First-principles data

Formula & Space group & System & Theory & Remark & Result & experiment \\
\hline
NaCl-type MgTe & - & - & PBEsol & - & average ε$_{∞}$ 8.917; direction-averaged n(0) 2.986; double refraction (n$_{e}$ − n$_{o}$) 0.000 & - \\
monoclinic Au1 Cu3 Ge4 & P2/m, #10 & - & PET-OMAD-S (machine-learned potential) & without LO-TO splitting & top zone-centre optical mode 275 1/cm & - \\
monoclinic Cr3 Na3 O8 V1 & C2/m, #12 & - & PBE+U & - & average volume per atom 11.4 Å^3/atom & - \\
C15 LaMg$_{2}$ & Fd-3m, #227 & - & r2SCAN & - & average volume per atom 28.2 Å^3/atom & volume 28.49 Å³/atom (295 K, diffraction) \\
Bi2 Ge1 S2 Te2 & - & nanosheet, biaxial in-plane strain ε = +1.5% & PBEsol & - & calculated band gap 0.00 eV & - \\
monoclinic Ge1 Ni2 Pt2 Si3 & Pm, #6 & +1.6% biaxial strain parallel to (001), zero out-of-plane strain & PET-OMat-S (machine-learned potential) & - & ΔE vs. the undeformed cell 7.699 meV/atom; average of the two in-plane principal stresses (tension taken as positive) 5.231 GPa & - \\
orthorhombic O2 Zr1 & Pbcn, #60 & - & HSE06@PBE & - & calculated E$_{g}$ (direct) 6.289 eV & O2 Zr1 (monoclinic, P21/c): smallest direct gap 5.3 eV (electron energy loss spectroscopy) \\
tetragonal Mg3 O4 Zn1 & P4/mmm, #123 & [001] axis strained uniaxially by -4.5% & HSE06@PBE & - & calculated band gap 5.17 eV & - \\